Calculated properties

As measured, CdSe0.25S0.75 (alloy, P63mc) has a refractive index of 2.32 (film, transmission). We ran r2SCAN+rVV10 shifted to the HSE06 gap on ordered CdSe0.25S0.75 (R3m) and found that its RI (long-wavelength limit) is 2.35, its electronic part of the relative permittivity (εel) is 5.54, its index of refraction at 589 nm is 2.57, its static electronic birefringence is 0.000, its 589 nm birefringence is 0.081 and its direct absorption edge (α = 1 μm⁻¹) is 1.78 eV.